First-principles data

rhombohedral RbTbSe$_{2}$ (space group #166); LDA; average volume per atom 29 A^3/atom; vs experiment: volume = 30.37 Å³/atom (153 K, diffraction)
α-Fe$_{2}$O$_{3}$; r2SCANh; average volume per atom 10 A^3/atom; vs experiment: volume = 10.06 Å³/atom (diffraction)